{"formula": "Ti2NbCo4Al5", "sg": "Pm", "case": "-1.5% (100) biaxial strain", "xc": "MACE-MPA-0 (machine-learned potential)", "energy relative to the unstrained cell [meV/atom]": 4.487, "mean in-plane stress, positive in tension [GPa]": -3.529}
{"formula": "NbTi3Se8", "sg": "P-4m2", "case": "at 1 GPa", "xc": "r2SCAN", "computed band gap [eV]": 0.00}
{"formula": "WMo3S5Se3", "sg": "Cm", "case": "-1.5% biaxial strain in the (100) plane", "xc": "PBE+D3(BJ)", "volume [Å³/atom]": 17.8}
{"formula": "cinnabar mercury(II) telluride", "xc": "PBEsol", "volume [Å³/atom]": 29.9, "observed": "HgTe (F-43m): volume = 34.01 Å³/atom (diffraction)"}
{"formula": "Nb4CN3", "sg": "P-3m1", "xc": "r2SCAN", "density of states within about 0.4 eV of the Fermi level [states/eV per atom]": 0.380, "energy relative to the P-6m2 order [meV/atom]": -65.39}
{"formula": "Y2PCl3", "sg": "P4/mmm", "case": "under uniaxial strain of +3% in the [110] direction", "xc": "PBEsol", "volume [Å³/atom]": 26.5}
{"formula": "ordered Ca0.5Sr0.5TiO3", "sg": "P4/mmm", "xc": "r2SCAN", "computed band gap [eV]": 2.30}
{"formula": "ordered Ge0.5Sn0.25Si0.25N", "sg": "I-4", "xc": "PBE", "remark": "doubtful", "density of states within about 0.2 eV of the Fermi level [states/eV per atom]": 0.148}
{"formula": "CsCaH3", "sg": "Pm-3m", "case": "+1% biaxial strain in the (111) plane", "xc": "PBEsol", "mean electron effective mass [m_e]": 0.43}
{"formula": "bcc elemental potassium", "xc": "PBE", "remark": "doubtful", "volume [Å³/atom]": 72.0, "observed": "volume = 75.62 Å³/atom (diffraction)"}
{"formula": "cubic barium metastannate", "sg": "Pm-3m", "xc": "PBE+D3(BJ)", "computed band gap [eV]": 0.27, "observed": "band gap = 3.0 eV (perovskite, approximate)"}
{"formula": "Ba2ScTaS6", "sg": "R-3", "xc": "PBE", "remark": "doubtful", "mean electron effective mass [m_e]": 0.32}
{"formula": "ordered Ta0.5Nb0.5P", "sg": "P3m1", "xc": "LDA", "remark": "doubtful: it includes the strain energy of another functional's geometry", "formation energy [eV/atom]": -0.16}
{"formula": "W3Hf5Si6Ge2", "sg": "Pmm2", "case": "+2.4% uniaxial strain along [010]", "xc": "LAK", "computed band gap [eV]": 0.00}
{"formula": "alpha′-Ag3In", "case": "under uniaxial strain of +3% in the [001] direction", "xc": "PBE", "remark": "doubtful: the k-mesh, or the interpolation on it, may be too coarse", "lowest optical phonon at the zone centre (negative if imaginary) [cm⁻¹]": 78.33}
{"formula": "Sr2ZrGeO6", "sg": "Fm-3m", "xc": "PBEsol", "lowest optical phonon at the zone centre (negative if imaginary) [cm⁻¹]": -103.1, "mean electronic relative permittivity": 4.444}
{"formula": "FeSbCl", "sg": "Pmn2_1", "case": "cell parameters taken from FeBiCl", "xc": "r2SCAN", "net magnetic moment [μB/atom]": 1.03}
{"formula": "ordered Hf0.75Zr0.25O2", "sg": "Pmm2", "case": "-1.6% (100) biaxial strain", "xc": "PBE", "computed smallest direct gap [eV]": 4.378}
{"formula": "PbSiAs2", "sg": "R3m", "xc": "rVV10", "density of states within about 0.2 eV of the Fermi level [states/eV per atom]": 0.189, "mean Fermi velocity [10⁵ m/s]": 3.876}
{"formula": "tetragonal Ruddlesden-Popper Sr3Hf2O7", "case": "+2% strain along the [110] axis, no transverse cell relaxation", "xc": "PBE", "computed smallest direct gap [eV]": 3.950}
{"formula": "ordered Ge0.5Si2.5N4", "sg": "Pm", "xc": "LDA", "computed band gap [eV]": 3.92}
{"formula": "Nd2CuO4 (neodymium copper oxide)", "sg": "I4/mmm", "case": "under uniaxial strain of +0.75% in the [001] direction", "xc": "MACE-MPA-0 (machine-learned potential)", "energy relative to the unstrained cell [meV/atom]": 0.447, "uniaxial stress, positive in tension [GPa]": 1.366}
{"formula": "InGaAlN3", "sg": "P3m1", "xc": "PBEsol+D3", "computed band gap [eV]": 0.74}
{"formula": "SnGePCl", "case": "sheet, +1.5% biaxial strain in its plane", "xc": "LAK", "electron affinity [eV]": 4.31}
{"formula": "GaAlSe3", "sg": "Cm", "xc": "PBEsol", "mean distance from the Se site to its first shell of neighbours [Å]": 2.521}
{"formula": "HfZr4C2N3", "sg": "Cm", "case": "-1.6% (001) biaxial strain", "xc": "PET-MAD-S 1.6 (machine-learned potential)", "volume [Å³/atom]": 12.1}
{"formula": "ordered Ba0.5Sr0.5TiO3", "sg": "R3m", "case": "+2% (0001) biaxial strain", "xc": "r²SCAN+D3(BJ)-ATM", "remark": "without LO-TO splitting", "highest zone-center phonon frequency [cm-1]": 787}
{"formula": "PbFCl-type BaFCl", "case": "at 3 GPa", "xc": "PBEsol", "hole mass (harmonic mean over directions) [m_e]": 1.277}
{"formula": "TiWCr2C2", "sg": "P4mm", "case": "+1.5% strain along the [110] axis, no transverse cell relaxation", "xc": "PBEsol", "density of states within about 0.2 eV of the Fermi level [states/eV per atom]": 0.610, "energy relative to the unstrained cell [meV/atom]": 4.380, "uniaxial stress, positive in tension [GPa]": 8.826}
{"formula": "FeCoPdNi", "sg": "Pmmm", "case": "strained +3.6% in shear between [001] and [100]", "xc": "PBE", "density of states within about 0.2 eV of the Fermi level [states/eV per atom]": 0.673, "spin polarisation near the Fermi level [%]": -58.48, "largest spin moment on one atom [μB]": 2.895, "energy relative to the unstrained cell [meV/atom]": 6.181, "shear stress [GPa]": 4.286}
{"formula": "rutile-type iridium(IV) oxide", "xc": "r2SCAN", "elastic constant C33 [GPa]": 661.6, "elastic constant C44 [GPa]": 113.5, "Poisson's ratio (Hill average)": 0.343}
{"formula": "BaAl2TiO6", "sg": "R32", "case": "at 4.5 GPa", "xc": "PBE", "lattice constant a [Å]": 5.301, "lattice constant c [Å]": 13.34, "density [g/cm³]": 5.143, "mean distance to the nearest neighbour [Å]": 1.931, "mean distance from the Ti site to its 3 nearest neighbours [Å]": 1.911}